With r2SCAN, we obtain for ordered Ba0.25Ca0.75Se [Pm-3m, cubic] a volume of 29.4 Å³/atom.
With r2SCAN, we obtain for BaBO3 [P1, triclinic] (at 3 GPa) a volume of 14.4 Å³/atom.
With PET-OMat-S (machine-learned potential), we obtain for the Hf-Mn-Cu-Rh compound HfMnCuRh [F-43m, cubic] a volume of 15.6 Å³/atom.
With HISS, we obtain for 2H-indium(III) arsenide (-1% uniaxial strain along [11-20]) a volume of 27.7 Å³/atom. Measurements on unstrained InAs (F-43m) find a volume of 27.79 Å³/atom (diffraction).
Calculations on the zirconium nitride Zr2N [I41/amd, tetragonal] (+4.5% biaxial strain in the (001) plane) with PET-OMat-S (machine-learned potential) yield a volume of 17.4 Å³/atom.
With r2SCAN+D3(BJ), we obtain for WTa2S5Te [Cm, monoclinic] a volume of 20.4 Å³/atom.
Calculations on the Ba-Pt-Zn-Ga compound BaPtZn2Ga [I4mm, tetragonal] with r2SCAN+SOC yield a volume of 21.4 Å³/atom.
With r2SCAN+rVV10+SOC, we obtain for the tungsten silicide W3Si4 [I4/mmm, tetragonal] a volume of 13.7 Å³/atom.
Calculations on Sr2TeCl2 [P-3m1] with LDA yield a volume of 29.4 Å³/atom.
Calculations on SiGe2P4 [Fd-3m, cubic] with PBEsol yield a volume of 18.3 Å³/atom.
With r2SCAN+D3(BJ), we obtain for RbTlCuAuI4 [C2, monoclinic] (-0.5% uniaxial strain along [100]) a volume of 37.6 Å³/atom.
With r2SCAN, we obtain for the mercury cadmium telluride Hg2CdTe3 [Imm2, orthorhombic] a volume of 35.4 Å³/atom.
With PBEsol, we obtain for AgCuMgSnTe4 [I-4, tetragonal] a volume of 30.9 Å³/atom.
Calculations on CdZn3SeTe3 [R3m] with N12 yield a volume of 28.2 Å³/atom.
Calculations on the lead cadmium tin selenide PbCdSn2Se4 [Pmmm, orthorhombic] with AM05 yield a volume of 26.0 Å³/atom.
With LDA, we obtain for 2H-tungsten disulphide [P63/mmc, hexagonal] (at 3 GPa) a volume of 16.4 Å³/atom. In the lab, WS2 (P63/mmc) at ambient pressure shows a volume of 17.68 Å³/atom (diffraction).